When MoWNbTe₆ [P3m1] is calculated with vdW-DF3-opt1, the ΔHf is -0.22 eV per atom.
We ran PBEsol on PbAgY [P6₃/mmc] and found that its ΔHf is -0.42 eV per atom.
When CdNa₆S₄ [P6₃mc] is calculated with PET-OMat-S (machine-learned potential), the ΔHf is -1.01 eV per atom.
When Hg₃Mg₂S₂Te₃ [R3m] is calculated with PBEsol, the ΔHf is -0.45 eV per atom.
We ran PBEsol on CsO3Cl [R3m] and found that its ΔHf is -0.87 eV per atom. Experimentally, it has a formation enthalpy of -411.7 kJ/mol (298.15 K, National Bureau of Standards evaluation of thermochemical measurements).
We ran r²SCAN on PdK₄P₂ [R3̄m] and found that its ΔHf is -0.38 eV per atom.
When PdNiPt₈La₂ [P6/mmm] is calculated with r2SCAN+rVV10, the ΔHf is -0.77 eV per atom.
We ran RPA@r2SCAN on KB₂AsO₆ [R3̄] and found that its ΔHf is -2.16 eV per atom.
We ran LDA on C18H10Cl2Bi2 [P21/c] (remark: doubtful: it includes the strain energy of another functional's geometry) and found that its ΔHf is 0.24 eV per atom.
When CoCu3Al4 [P4/mmm] is calculated with optB88-vdW (remark: doubtful: it includes the strain energy of another functional's geometry), the ΔHf is -0.27 eV per atom.
We ran PET-OMat-S (machine-learned potential) on Hf2IrSi2 [P4/mbm] and found that its ΔHf is -0.98 eV per atom.
When Bi₃Sr₇O₂ [I4/mmm] is calculated with r²SCAN, the ΔHf is -1.69 eV per atom.
When MnV₃Zn₂O₈ [R3̄m] is calculated with PBEsol, the ΔHf is -2.00 eV per atom.
When PtPd2Ga [P4/mmm] is calculated with LDA, the ΔHf is -0.47 eV per atom.
We ran SevenNet-l3i5 (machine-learned potential) on YTiTaO6 [P-31c] and found that its ΔHf is -3.17 eV per atom.
We ran r²SCAN on Al₄ZnAs₄S [R3m] and found that its ΔHf is -0.70 eV per atom.
When TiCuInCl₆ [P312] is calculated with PBEsol, the ΔHf is -1.17 eV per atom.
When RhCoFeV [Pmmm] is calculated with PET-OMat-S (machine-learned potential), the ΔHf is -0.21 eV per atom.
We ran AM05 on PdPt₂Fe₂Mn [P4/mmm] and found that its ΔHf is -0.15 eV per atom.
When Co₂YGe₂ [I4/mmm] is calculated with HSE06 (remark: doubtful: it includes the strain energy of another functional's geometry), the ΔHf is -0.47 eV per atom.
We ran r²SCAN on LiRuO3 [R-3] and found that its ΔHf is -1.41 eV per atom.
We ran MACE-MPA-0 (machine-learned potential) on Ni₉SbSn₂ [P4/mmm] and found that its ΔHf is -0.18 eV per atom.
We ran PET-OMat-S (machine-learned potential) on CuAl3As2Se2 [P-4m2] and found that its ΔHf is -0.55 eV per atom.
We ran optPBE-vdW on InBa₂Te₄ [P2₁/m] (remark: doubtful: it includes the strain energy of another functional's geometry) and found that its ΔHf is -1.17 eV per atom.